First-principles data

At the HSE06 hybrid DFT level, Rb2AgNbS4 in Fddd shows a unit-cell parameter a of 5.976 angstrom, a b of 13.89 angstrom, a unit cell dimension c of 23.92 angstrom, a calculated density of 3.345 g/cm^3, an average distance from each atom to its closest neighbor of 2.622 angstrom and a shortest interatomic distance of 2.283 angstrom. In experiments on Rb2AgNbS4 (Fddd), a = 5.931, b = 13.57, c = 23.54 Å (diffraction, on the paper's own axes).
At the HSEsol level, the (110) surface of CsKPdH2 in I4mm (12.0 Å film) shows an EA of 1.42 eV.
According to DFT-LDA, the (010) surface of CoCu2Al4 in Cm (4.1 Å film) has a magnetic moment of 0.13 μB/atom.
At the r2SCAN meta-GGA level, the neutral V_Y defect in Y3NiGa3Si2 in #157 (27-atom supercell, referenced to the pure elements) shows a formation energy E_f of 3.16 eV.
At the r²SCAN+SOC level, the (110) surface of Pt4PdZn5 in P4/mmm (8.0 Å film) shows a vacuum work function of 4.65 eV.
At the HSE06 hybrid DFT level, CdBiSb in P3m1 (remark: doubtful: it includes the strain energy of another functional's geometry) shows a formation energy per atom of 0.09 eV per atom.
According to vdW-DF2, Sb substituting for Sn (5-fold site) in Ba2Pd4AuSn3 in C222 (1 in 9) has a near-Fermi-level density of states (DOS, window half-width ≈ 0.4 eV) of 0.521 states/eV per atom.
At the r²SCAN+D3(BJ)-ATM level, a sheet of diindium pentatelluride (In2Te5) in #12 (4L) shows an EA of 4.10 eV.
According to BLYP, Ti4P3 in #220 has a near-Fermi-level density of states (DOS, window half-width ≈ 0.4 eV) of 0.738 states/eV per atom.
At the HSEsol level, the MgZrPd2(1 1 0) surface in #123 (film thickness 6.8 Å) shows a vacuum work function of 4.05 eV.
According to OFR2, MgHgZn2Se3S in #8 has an alloy formation enthalpy from the Cm parent compounds MgHgZn2Se4 and MgHgZn2S4 of -8.520 meV/atom.
At the DFT (PBEsol) level, Ga2AlN2As in #156 shows a near-Fermi-level density of states (DOS, window half-width ≈ 0.4 eV) of 0.150 states/eV per atom.